Computed values

monoclinic Rh₃Co₄Ru₅ (C2); SevenNet-0 (machine-learned potential); V/N: 13.1 Å³ per atom
orthorhombic SnGeO₄(0 1 0) (Cmmm), 13.1 Å thick layer; PBEsol; surface energy γ: 1.12 J/m^2
tetragonal WMoN(1 0 0) (I-4m2), 4.2 Å thick layer; PBE (remark: doubtful: it includes the strain energy of another functional's geometry); surface energy γ: 1.87 J/m^2
orthorhombic IrNiGeSi(1 1 0) (Pmm2), 6.8 Å thick layer; r²SCAN+rVV10; D(E) averaged from about 0.2 eV below to about 0.2 eV above E_F: 0.389 states/eV per atom
Ca2F3Cl (R3m), (11-20) surface, 7.8 Å film; HSE06@PBE; electron affinity χ: 1.24 eV
BaZnBO3F (P-6); rSCAN; calculated band gap E_g: 4.05 eV [lab value: optical gap 5.56 eV (UV cut-off)]
orthorhombic W₃Ge₂Si₄ (Fmm2), neutral Si monovacancy (V_Si) (next to 4 Ge, 1 Si and 5 W), 27-atom supercell; rSCAN; D(E) averaged from about 0.4 eV below to about 0.4 eV above E_F: 0.330 states/eV per atom
Mo2AsP3 (Cm); LAK (remark: doubtful: it includes the strain energy of another functional's geometry); E_f: -0.30 eV atom⁻¹